Simulation summary

Formula; Space group; Functional; Polycrystalline shear modulus in the Voigt-Reuss-Hill approximation [GPa]; Hill-averaged Young's modulus [GPa]; C11 [GPa]; C12 [GPa]; C13 [GPa]; C33 [GPa]; experiment
CuO; P42/mmc; SevenNet-l3i5 (machine-learned potential); 22.30; 63.52; 196.1; 70.03; 118.7; 318.2; CuO (C2/c): shear modulus 47 GPa (polycrystal, measured elastic data extrapolated to full density), Young's modulus 125 GPa (polycrystal, measured elastic data extrapolated to full density)